Computed values

| Formula | Space group | System | measured | Method | Remark | Result |
|---|---|---|---|---|---|---|
| CoSnCl5F | P1 | P = 1 GPa | - | r²SCAN+rVV10 | - | largest spin moment on one atom 2.597 μB |
| VF2Cl2 | P2/c | at 4.5 GPa | - | MS1 | - | largest spin moment on one atom 1.045 μB |
| MoBr3 | C2/m | lattice fixed to that of MoCl3 | - | LC-ωPBE | - | largest spin moment on one atom 2.111 μB |
| Mg2NiO3 | P-3m1 | - | - | DFT-PBEsol | - | largest spin moment on one atom 1.554 μB |
| TiFeCoSi | F-43m | on the lattice of CrFeCoSi | - | DFT-HSE06 | - | largest spin moment on one atom 0.857 μB |
| Ce6IrO12 | R-3 | - | - | DFT-HSE06 | - | largest spin moment on one atom 0.481 μB |
| MoVS2Se2 | P3m1 | P = 3 GPa | - | HSE12s | - | largest spin moment on one atom 1.181 μB |
| NaFeO3 | R-3 | - | - | DFT-PBEsol | - | largest spin moment on one atom 2.062 μB |
| AgMnO2 | C2/m | +1% (100) biaxial strain | - | HISS | not the ground state | largest spin moment on one atom 3.538 μB; energy relative to the unstrained cell 1.960 meV/atom; mean in-plane stress, positive in tension 2.527 GPa |
| CrTiSi3C5 | P3m1 | - | - | r²SCANh | - | largest spin moment on one atom 2.057 μB |
| RbFeSe2 | C2/c | +1.6% biaxial strain in the (010) plane | unstrained RbFeSe2 (C2/c): ordered moment = 2.66 μB (for Fe, moment perpendicular to chain) | PBEsol+SOC | - | largest spin moment on one atom 3.097 μB; largest orbital moment on one atom, in size 0.078 μB |
| FrFeF6 | R-3 | - | - | SCAN+rVV10 | - | largest spin moment on one atom 2.374 μB |
| CuSeO3 | P-1 | P = 4 GPa | CuSeO3 (monoclinic, P21/c) at ambient pressure: ordered moment = 0.73 μB (for Cu, 1.5 K, neutron diffraction) | PBEsol+SOC | not the ground state | largest spin moment on one atom 0.574 μB; largest orbital moment on one atom, in size 0.060 μB |
| Rb2VBr4I2 | C2/m | - | - | DFT-HSE06 | doubtful: the cell isn't fully relaxed | largest spin moment on one atom 1.198 μB |
| pyrophanite (TiMnO3) | R-3 | - | ordered moment = 4.55 μB (trigonal, for Mn, 4.2 K) | DFT-PBEsol | not the ground state | largest spin moment on one atom 4.061 μB |
| alpha-O | C2/m | P = 4.5 GPa | - | DFT (LDA) | - | largest spin moment on one atom 1.000 μB |